Q: What does PET-OMAD-S (machine-learned potential) give for Zn₃Ag₃AsP₂ (space group P6̄, no. 174)?
A: The lowest optical phonon frequency at Γ (imaginary shown as negative) is -107.0 cm⁻¹.

Task: estimate the GFN1-xTB (tight binding) result for 2H-SiC (space group P6₃mc, no. 186) (starting prototype: wurtzite).
Answer: energy relative to the P63mc (form 1) phase 30.19 meV atom⁻¹

Task: estimate the PBE result for Tl₂MgZnH₆ (space group Fm3̄m, no. 225) (+2.4% isotropic strain within the (110) plane).
Answer: strain energy per atom 4.264 meV atom⁻¹ and average in-plane stress (tensile positive) 2.120 GPa

Q: What does PBEsol give for SrLa₂TiO₆ (space group R32, no. 155)?
A: The enthalpy of formation is -3.03 eV/atom.

Q: What does LDA give for Sr₃ZrHfTiO₉ (space group Amm2, no. 38) (-1.5% isotropic strain within the (100) plane) (remark: doubtful)?
A: The hole effective mass mh* harmonically averaged over directions is 1.248 mₑ.

When WO3 (P21/c) is measured, the smallest direct gap is 3.5 eV (direct optical gap, photoelectrochemical).
Task: estimate the PBE0@PBE result for WO₃ (space group R3̄c, no. 167).
Answer: theoretical smallest valence-to-conduction band gap at the same k-point 2.729 eV

Task: estimate the rigid-ion Morse (force field) result for MgZnO₂ (space group I4̄2d, no. 122) (+1% isotropic strain within the (100) plane).
Answer: strain energy per atom 0.475 meV atom⁻¹ and average in-plane stress (tensile positive) 0.624 GPa

Q: What does r2SCAN give for YSi₂ (space group P6/mmm, no. 191)?
A: The enthalpy of formation is -0.57 eV/atom.

Q: What does GFN1-xTB (tight binding) give for Al₄GaP₄Sb (space group Cm, no. 8) (-3% isotropic strain within the (001) plane)?
A: The atomic volume is 21.5 Å^3/atom.

Task: estimate the SevenNet-l3i5+D3(BJ) (machine-learned potential) result for LiGaO2 (space group P4/mmm) (-0.8% uniaxial strain along [001]).
Answer: strain energy per atom 0.778 meV atom⁻¹ and σ (uniaxial, tension positive) -3.750 GPa

Task: estimate the LDA result for MgAuP (space group P6̄2m, no. 189).
Answer: lowest optical phonon frequency at Γ (imaginary shown as negative) -57.71 cm⁻¹

Q: What does PBE give for InB₂N₃ (space group Cm, no. 8)?
A: The unit-cell edge length a is 4.808 Å, the lattice constant b is 8.255 Å, the unit-cell parameter c is 3.577 Å, the theoretical density is 4.470 g/cm³, the mean nearest-neighbor separation is 1.570 Å and the lattice parameter β (conventional cell) is 110.9 deg.

Q: What does PBEsol give for Mg₃Cd₅S₇Se (space group P3m1, no. 156) (using the Mg₃Zn₅S₇Se cell parameters)?
A: The mean nearest-neighbor separation is 2.368 Å and the average of the 4 shortest interatomic distances from the Cd site is 2.418 Å.

Task: estimate the PBEsol result for Mg4Cu4S5Se3 (space group R3m).
Answer: enthalpy of formation -0.66 eV/atom

Q: What does PBEsol give for MgNi₂AgGe₂ (space group Pmn2₁, no. 31)?
A: The atomic volume is 14.9 Å^3/atom.

Q: What does PBEsol give for Sc3CoC4 (space group Immm) (+3% biaxial strain in the (001) plane)?
A: The electronic DOS in a window of about ±0.2 eV centered on the Fermi energy is 0.432 states/eV per atom, the strain energy per atom is 23.72 meV atom⁻¹ and the average in-plane stress (tensile positive) is 11.20 GPa.

Task: estimate the r2SCAN result for Nb₃VO₈ (space group Cmmm, no. 65) (-1% [010] uniaxial strain) (remark: not the ground state).
Answer: unit-cell edge length a 6.699 Å, lattice constant b 6.700 Å, unit-cell parameter c 6.097 Å, theoretical density 5.555 g/cm³, mean nearest-neighbor separation 1.992 Å and shortest O nearest-neighbour distance 1.963 Å

Task: estimate the PET-MAD-S 1.6 (machine-learned potential) result for CdHgPb₃Se₅ (space group Imm2, no. 44).
Answer: enthalpy of formation -0.44 eV/atom

Task: estimate the MACE-MPA-0 (machine-learned potential) result for CoNi (space group P4/mmm) (+1.5% biaxial strain in the (001) plane).
Answer: strain energy per atom 3.837 meV atom⁻¹ and average in-plane stress (tensile positive) 3.551 GPa

In experiments on unstrained Ga2PAs (alloy, F-43m), the band gap is 2.0 eV (300 K).
Q: What does HSE06@PBE give for Ga₂PAs (space group P3m1, no. 156) (-1% isotropic strain within the (101̄0) plane)?
A: The theoretical energy band gap is 1.53 eV.

Task: estimate the PBE result for Sr₂Pd₅Cd₅ (space group P6̄m2, no. 187) (+2.4% isotropic strain within the (0001) plane).
Answer: atomic volume 22.7 Å^3/atom

Q: What does PBEsol give for a 2D sheet of MoS₂?
A: The E_vac − E_CBM is 4.15 eV.

Q: What does LDA+U give for ScRh₃C (space group Pm3̄m, no. 221)?
A: The atomic volume is 13.0 Å^3/atom.

Q: What does HSE06@PBE give for a 2D sheet of Sn₂Si₄As₃P₃?
A: The E_vac − E_VBM is 5.84 eV.